DFT results

Formula  Space group  System  Theory  Result  measured
HfZn₃AlGa₂  C2/m, No. 12  C2/m order with 33% unlike pairs  DFT (r2SCAN)  density of states within about 0.4 eV of the Fermi energy 0.263 states/eV per atom; relative energy vs. the C2/m ordering with 67% heteroatomic pairs 3.313 meV atom⁻¹  -
AgSn₂Se₃  C2/c, No. 15  -  DFT (PBEsol)  density of states within about 0.4 eV of the Fermi energy 0.368 states/eV per atom; energy relative to the ordered Immm structure 7.554 meV atom⁻¹  -
FeIn₂SnO₆  R-3, No. 148  no spin  BEEF-vdW  density of states within about 0.4 eV of the Fermi energy 0.668 states/eV per atom; energy difference E − E(FM start) 858.2 meV per Fe atom  -
UPd₂Si₂  I4/mmm, No. 139  -  DFT (PBEsol)  density of states within about 0.4 eV of the Fermi energy 1.488 states/eV per atom; shear modulus (VRH average) 64.42 GPa; VRH Young's modulus 170.9 GPa; maximum site-projected spin moment 1.855 μ_B; ν_H 0.327; v_L (polycrystal) 4.935 km s⁻¹  ordered moment = 1.96 μB (powder, for U, 4.2 K, neutron diffraction)
FeCo6Ga3  P21/m  -3% uniaxial strain along [100]  hybrid DFT (HSE06)  density of states within about 0.4 eV of the Fermi energy 0.281 states/eV per atom; spin polarization near the Fermi level -15.87 %; maximum site-projected spin moment 3.245 μ_B  -
RhNiPt₂Al₄  Imm2, No. 44  -2.4% uniaxial strain along [010]  hybrid DFT (HSE06)  density of states within about 0.4 eV of the Fermi energy 0.323 states/eV per atom  -
SrCa₃MgIn₃  R-3m, No. 166  R-3m order with 25% unlike pairs  HSE03  density of states within about 0.4 eV of the Fermi energy 0.455 states/eV per atom  -
InGaAs₂  R-3m, No. 166  -  DFT (r2SCAN)  density of states within about 0.4 eV of the Fermi energy 0.519 states/eV per atom; energy relative to the ordered P4/mmm structure -29.57 meV atom⁻¹  -
V6Cr5Al  Immm  -  DFT (PBEsol)  density of states within about 0.4 eV of the Fermi energy 0.907 states/eV per atom; shear modulus (VRH average) 68.93 GPa; VRH Young's modulus 187.4 GPa; ν_H 0.359; v_L (polycrystal) 6.837 km s⁻¹; polycrystalline shear wave velocity 3.204 km s⁻¹  -
MoFeB₂  Pnma, No. 62  -  DFT (PBEsol)  density of states within about 0.4 eV of the Fermi energy 0.539 states/eV per atom  -
HfZrVTe6  Cm  no spin  rVV10  density of states within about 0.4 eV of the Fermi energy 0.752 states/eV per atom; ΔE with respect to the FM-initialized state 204.0 meV per V atom  -
Au₃AgIn₃Bi₂  C222₁, No. 20  on the lattice of Au3AgIn3Sb2  BLYP  density of states within about 0.4 eV of the Fermi energy 0.353 states/eV per atom  -
Sc₈AsP₅S₂  Immm, No. 71  -  hybrid DFT (HSE06)  density of states within about 0.4 eV of the Fermi energy 0.198 states/eV per atom  -
Cu2GaMnSe4  Fmm2  -  DFT (PBEsol)  density of states within about 0.4 eV of the Fermi energy 0.345 states/eV per atom; spin polarization near the Fermi level 68.73 %; maximum site-projected spin moment 3.842 μ_B  -
SnSTe  Cm, No. 8  -  r2SCAN+rVV10  density of states within about 0.4 eV of the Fermi energy 0.231 states/eV per atom  -
5H-BaVO₃  -  -  hybrid DFT (HSE06)  density of states within about 0.4 eV of the Fermi energy 0.204 states/eV per atom  -
Ni₂In  Pnma, No. 62  +1% uniaxial strain along [001]  DFT (PBEsol)  density of states within about 0.4 eV of the Fermi energy 0.778 states/eV per atom; strain energy E_s 0.634 meV atom⁻¹; σ (uniaxial, tension positive) 1.517 GPa  -
Pt₂PdFe₉  P4/mmm, No. 123  -0.5% uniaxial strain along [001]  DFT (r2SCAN)  density of states within about 0.4 eV of the Fermi energy 0.861 states/eV per atom; spin polarization near the Fermi level -68.68 %; maximum site-projected spin moment 2.977 μ_B  -
Ir₁₂Co₂Ni  I4/m, No. 87  -  PBEsol+SOC  density of states within about 0.4 eV of the Fermi energy 1.129 states/eV per atom; maximum site-projected spin moment 1.092 μ_B; maximum absolute m_orb over all atomic sites 0.043 μ_B  -
NbCo2Ag  Fm-3m  -  DFT-LDA  density of states within about 0.4 eV of the Fermi energy 0.773 states/eV per atom  -
Bi₂Sn₃Sb₆  R3m, No. 160  at 2 GPa  DFT-LDA  density of states within about 0.4 eV of the Fermi energy 0.390 states/eV per atom  -
La₆BiSe₈  Fm-3m, No. 225  -  hybrid DFT (HSE06)  density of states within about 0.4 eV of the Fermi energy 0.397 states/eV per atom  -
Sc₆Ru₃Pd₂  Immm, No. 71  -  DFT-LDA  density of states within about 0.4 eV of the Fermi energy 0.525 states/eV per atom  -
Rh₁₀SnGe₅  Pm, No. 6  +3% biaxial strain in the (001) plane  hybrid DFT (HSE06)  density of states within about 0.4 eV of the Fermi energy 0.389 states/eV per atom  -